C6H8BKN4 (Cmc21): calculated and measured properties

Volume. Calculations give 10.43 Å³/atom with r2SCAN+rVV10. Experiment gives 10.98 Å³/atom (150 K, diffraction).